DFT results

MoReTe₄ (P6̄m2) was studied in LDA, where its magnetization M equals 0.0 μ_B/atom.

Within GGA-PBEsol, NiO (R-3m) (-1.5% uniaxial strain along [11-20]) is found to have a magnetization M of 0.0 μ_B/atom.

Fe₂CoPd (R3m) was studied in LDA, where its magnetization M equals 1.8 μ_B/atom.

FeTi₂CSn (P4/mmm) (in the unit cell of FeMn₂CSn) was studied in revPBE, where its magnetization M equals 0.2 μ_B/atom.

Within LDA, MnFe₂Ni (P4/mmm) (uniaxial strain ∥ [001]: -1%) (remark: doubtful) is found to have a magnetization M of 0.5 μ_B/atom.

Within RPBE, Co₄SnP (P6̄m2) is found to have a magnetization M of 0.3 μ_B/atom.

Measurements on unstrained Co (hcp, P63/mmc) find a saturation moment per atom of 1.7 μB. hcp Co (P6₃/mmc) (biaxially strained by +3.6% in the (0001) plane) was studied in LDA, where its magnetization M equals 1.6 μ_B/atom.

TiAg (Pm-3m) was studied in vdW-DF-cx, where its magnetization M equals 0.5 μ_B/atom.

Within GGA-PBE, crednerite (CuMnO₂) (remark: doubtful: the smearing may have much effect on the result) is found to have a magnetization M of 1.0 μ_B/atom.

Within r²SCAN, Fe₆GaBi (P6̄m2) (FM ordering) is found to have a magnetization M of 2.0 μ_B/atom.

Rb₂Co₃S₄ (Fmmm) was studied in r²SCAN, where its magnetization M equals 0.3 μ_B/atom.

Within GGA-PBE, MnIrPt4Al2 (R-3m) is found to have a magnetization M of 0.5 μ_B/atom.

Within GGA-PBE, Mn₃Fe₃Sn₂ (P6̄m2) (biaxially strained by +3% in the (0001) plane) (remark: doubtful: the cell may not be fully relaxed) is found to have a magnetization M of 1.8 μ_B/atom.

Na3V4O8 (Pmmn) was studied in PBE+U, where its magnetization M equals 0.5 μ_B/atom.

Within r²SCAN, RbNiMn₃O₈ (C2/m) is found to have a magnetization M of 0.8 μ_B/atom.

Within r²SCAN, MnZnO3 (R32) (+3% biaxial strain in the (0001) plane) is found to have a magnetization M of 0.0 μ_B/atom.

Sc2V3Si3 (Amm2) was studied in GGA-PBE, where its magnetization M equals 0.0 μ_B/atom.

SbFeO2F2 (C2/c) (at 8 GPa) was studied in HSE03, where its magnetization M equals 0.0 μ_B/atom.

CrVTe4 (P2/m) (+3.6% shear strain between [010] and [001]) was studied in vdW-DF-cx, where its magnetization M equals 0.6 μ_B/atom.

As measured, MnFe2Ge (hexagonal DO19, P63/mmc) has a saturation moment per atom of 1.255 μB (5 K, vibrating sample magnetometry). Within r²SCAN, MnFe₂Ge (R3̄m) is found to have a magnetization M of 0.8 μ_B/atom.

Within PBE+U, LiFeSO4 (Cmcm) is found to have a magnetization M of 0.0 μ_B/atom.

CoAg₂Al (P3m1) (at 10 gigapascals) was studied in LDA (remark: doubtful), where its magnetization M equals 0.2 μ_B/atom.

hexagonal perovskite RbNiCl₃ (biaxially strained by -1% in the (0001) plane) was studied in HSE06, where its magnetization M equals 0.4 μ_B/atom.

Within GGA-PBE, GdCuSn (P6₃mc) is found to have a magnetization M of 2.3 μ_B/atom.

Within revPBE, HfZrVN₃ (P3̄m1) is found to have a magnetization M of 0.1 μ_B/atom.

RbNiGeO₄ (Pna2₁) was studied in PBE+U, where its magnetization M equals 0.4 μ_B/atom.

Within HSE06, Ba2LiOsO6 (Fm-3m) (+1.5% biaxial strain in the (111) plane) is found to have a magnetization M of 0.1 μ_B/atom.

Cr₃SnO₈ (C2/m) was studied in r²SCAN, where its magnetization M equals 0.5 μ_B/atom.

K₄CaNi₃F₁₂ (Cmmm) was studied in r²SCAN, where its magnetization M equals 0.1 μ_B/atom.

Mg₂Re₂O₇ (Fd3̄m) was studied in GGA-PBEsol, where its magnetization M equals 0.3 μ_B/atom.

Within GGA-PBE, Sc₃Fe₄Ge₂Si₂ (Immm) is found to have a magnetization M of 0.0 μ_B/atom.

Within GGA-PBEsol, FePt₂Ni (Pmmm) (uniaxial strain ∥ [001]: -2.4%) is found to have a magnetization M of 1.0 μ_B/atom.